formula & experiment & method & volume per atom [Å^3/atom] \\
\hline
simple cubic P & P (Cmce): volume = 19.03 Å³/atom (293 K, diffraction) & HSE06+D3(BJ) & 13.5 \\